Calculated properties

We ran r²SCAN on Ir₂Ti₃W₃ in Pmm2, no. 25 (ε_biax = -2.4% in the (001) plane) and found that its unit cell dimension a is 4.818 Å, its length of lattice vector b is 4.920 Å, its c lattice constant is 5.049 Å, its calculated density is 14.98 g cm⁻³, its mean NN distance is 2.520 Å and its smallest first-neighbour distance of titanium is 2.400 Å.
We ran GGA-PBEsol on Ba2Zr2Ni3O8 in I4/mmm and found that its ΔEf is -1.93 eV/atom.
We ran PET-OMAD-S (machine-learned potential) on PtSi in Pm3̄m, no. 221 and found that its volume is 14.2 A^3/atom. Experiment gives PtSi (Pnma) a volume of 14.95 Å³/atom (diffraction).
When CCrNTi in R3m, no. 160 (ε_biax = -3% in the (0001) plane) is calculated with SevenNet-l3i5 (machine-learned potential), the strain energy Es is 27.37 meV atom⁻¹ and the average in-plane stress (tensile positive) is -15.41 GPa.
When Ge₂NiPtZr₂ in P4̄m2, no. 115 (in the Ti₂PtNiGe₂ lattice) is calculated with GGA-PBEsol, the calculated minimum vertical band gap is 0.791 eV.
We ran GFN1-xTB (tight binding) on kochkarite (Bi₄PbTe₇) in P3̄m1, no. 164 (+2.4% [112̄0] uniaxial strain) and found that its strain energy Es is 1.809 meV atom⁻¹ and its uniaxial stress (+ tensile, − compressive) is 0.820 GPa.
When GeMg₂O₆Ti in R3, no. 146 is calculated with MACE-MPA-0+D3(BJ) (machine-learned potential) (remark: without LO-TO splitting), the ω_max(Γ) is 701 cm^-1.
When ilmenite-type O₃TiZn in R3̄, no. 148 (+1.6% [112̄0] uniaxial strain) is calculated with GGA-PBE, the calculated bandgap is 2.98 eV. Experiment gives unstrained O3TiZn (R-3) a band gap of 3.06 eV.
When WMo3Te8 in Pmm2 is calculated with r2SCAN+rVV10, the ΔEf is -0.25 eV/atom.
When HfSe₄V in Cmmm, no. 65 is calculated with WC (remark: doubtful: it includes the strain energy of another functional's geometry), the ΔEf is -0.82 eV/atom.
We ran PET-OMat-S+D3(BJ) (machine-learned potential) on B₃GaN₃P in Pmm2, no. 25 (remark: without LO-TO splitting) and found that its ω_max(Γ) is 1306 cm^-1.
When MoReSe₄ in Cm, no. 8 (-3.6% [100] uniaxial strain) is calculated with rev-vdW-DF2, the unit cell dimension a is 12.76 Å, the length of lattice vector b is 3.277 Å, the c lattice constant is 5.750 Å, the calculated density is 8.350 g cm⁻³, the mean NN distance is 2.519 Å and the smallest first-neighbour distance of rhenium is 2.497 Å.